DFT results

We ran LDA on arsenic incorporated on the selenium sublattice in a sheet of SiSSe (1 in 12) and found that its cell parameter a is 3.330 Å, its distance between the outermost atomic planes is 2.860 Å, its average distance from the dopant site to its 3 nearest neighbors is 2.419 Å and its ΔA_atom/A_atom is -0.949 %. When a neutral N-on-C antisite in Hf3CN2 (space group I4/mmm) (30-atom cell) is calculated with r2SCAN+D3(BJ), the average DOS within approximately ±0.4 eV of the Fermi level is 0.227 states/eV per atom. When a (100)-oriented surface of tetragonal WO3 (space group P4/ncc) (13.1 Å film) is calculated with r2SCAN+rVV10, the conduction band minimum below the vacuum level is 7.54 eV. When WO3 (P21/c) is measured, the electron affinity is 6.4 eV. We ran PBE on a (110)-oriented surface of Na2LiGaAs2 (space group Cmce) (9.2 Å film) and found that its ionization potential (IP) is 4.11 eV. We ran vdW-DF-C09 on the (10-10) surface of Ca2NH (space group P-3m1) (6.0 Å film) and found that its surface formation energy is 0.72 J/m2. We ran PBEsol on MgZn3Si4O12 (space group C2) and found that its enthalpy of formation is -2.47 eV atom⁻¹. We ran PBEsol on a neutral tin-on-silicon antisite defect in SnSiO4 (space group Cmmm) (24-atom cell) and found that its mean radial displacement of the defect's first coordination shell (positive outward) is 0.174 Å and its largest displacement magnitude among host-lattice atoms is 0.205 Å. We ran PET-MAD-S 1.6 (machine-learned potential) on RbAgF3 (space group I4/mcm) (remark: doubtful) and found that its enthalpy of formation is -2.09 eV atom⁻¹. When a (11-20)-oriented surface of YScIn2N4 (space group R-3m) (5.0 Å film) is calculated with LDA (remark: doubtful: it includes the strain energy of another functional's geometry), the surface formation energy is 2.38 J/m2. When a (010)-oriented surface of In2GaAlAs4 (space group Cm) (8.3 Å film) is calculated with r2SCAN, the ionization potential (IP) is 5.29 eV. When SnGe3Te4 (space group Pm-3m) is calculated with PET-MAD-S 1.6 (machine-learned potential), the V/N is 28.1 A^3/atom. When ScZnAlO4 (space group R3m) is calculated with PBEsol, the bulk modulus is 185 GPa. We ran r2SCAN on neutral interstitial nitrogen in Hf4CN3 (space group Pm-3m) (32-atom cell) and found that its largest displacement magnitude among host-lattice atoms is 0.223 Å. We ran WC on TiFeSb4 (space group I422) and found that its net spin moment is 0.39 μB/atom. We ran PBEsol on tin incorporated on the aluminum sublattice in w-AlN (1 in 18) and found that its total spin magnetic moment of the cell is 0.924 Bohr magnetons and its largest single-site spin moment (m_max) is 0.173 Bohr magnetons. When a 2D form of InSe (space group R3m) (2 layers) is calculated with HSE06@PBE, the calculated electronic band gap is 1.67 eV. When InSe (R3m) is measured, the band gap is 1.55 eV (nanostructure, 4 layers, 300 K, Photoluminescence). When Ta substituting for Nb in NbSF2 (space group P4/mmm) (12.5% Ta) is calculated with PBEsol, the cell parameter a is 4.054 Å, the length of lattice vector c is 4.675 Å, the average distance from the dopant site to its 4 nearest neighbors is 2.004 Å and the atomic volume change ΔΩ/Ω0 is 0.056 %. We ran revPBE on the (010) surface of Li2AgCl3 (space group Immm) (10.5 Å film) (remark: doubtful: it includes the strain energy of another functional's geometry) and found that its surface formation energy is -0.03 J/m2. When CdZnS2 (space group P3m1) is calculated with PBE, the cell parameter a is 4.008 Å, the length of lattice vector c is 6.631 Å, the mass per unit volume is 4.355 g/cm3, the avg. NN distance rNN is 2.412 Å and the min. internuclear distance is 2.351 Å. When the (010) surface of Ga4As3Sb (space group Cm) (8.2 Å film) is calculated with PBEsol, the conduction band minimum below the vacuum level is 3.91 eV. When mercury incorporated on the gallium sublattice in GaAlAsSb (space group Pmm2) (1 in 8) is calculated with revPBE+D3(BJ) (remark: doubtful: it includes the strain energy of another functional's geometry), the ΔE_sub is 1.19 eV. When a (11-20)-oriented surface of InAl2P2As (space group P3m1) (4.0 Å film) is calculated with LDA (remark: doubtful: it includes the strain energy of another functional's geometry), the surface formation energy is 0.75 J/m2. We ran HSE06 on rhombohedral Sb and found that its calculated electronic band gap is 0.00 eV. In the lab, Sb (amorphous) shows a band gap of 0.1 eV. When the (100) surface of HfO2 (space group P42/nmc) (7.1 Å film) is calculated with revPBE (remark: doubtful: it includes the strain energy of another functional's geometry), the surface formation energy is 0.85 J/m2. We ran vdW-DF-C09 on a sheet of 1T-PtSe2 (space group P-3m1) (1 layer) and found that its enthalpy of formation is -0.18 eV atom⁻¹. When CsRbZrCl6 (space group F-43m) is calculated with PET-OMat-S (machine-learned potential), the vt (polycrystal) is 1.085 km s⁻¹ and the elastic Debye temperature θD is 113.2 K. We ran PBE on cobalt incorporated on the sodium sublattice in rock-salt NaF (space group Fm-3m) (1 in 16) and found that its cell parameter a is 4.679 Å, its average distance from the dopant site to its 6 nearest neighbors is 2.306 Å and its atomic volume change ΔΩ/Ω0 is -0.959 %. When a (100)-oriented surface of SiSn (space group Pmm2) (14.7 Å film, hydrogen-capped) is calculated with PBEsol, the E_surf with the bulk solid and H2 molecules as reference states is 0.213 J/m2. When BaCdOSe (space group Pm) is calculated with PBE, the mass per unit volume is 5.725 g/cm3, the avg. NN distance rNN is 2.443 Å, the cell parameter a is 7.191 Å, the unit-cell edge length b is 3.922 Å, the length of lattice vector c is 14.25 Å and the conventional unit cell angle β is 95.56 °. We ran optB86b-vdW on a sheet of alpha-SnO (space group P4/nmm) (1 layer) and found that its conduction band minimum below the vacuum level is 2.53 eV. As measured, SnO (P4/nmm) has an electron affinity of 3.8 eV (printed film about 4 nm thick, UPS). When the (010) surface of AgAl3 (space group C2/m) (7.4 Å film) is calculated with PBE, the average DOS within approximately ±0.2 eV of the Fermi level is 0.419 states/eV per atom. When the (10-10) surface of TiNbC2 (space group R-3m) (3.6 Å film) is calculated with r2SCAN+rVV10, the work function is 3.61 eV.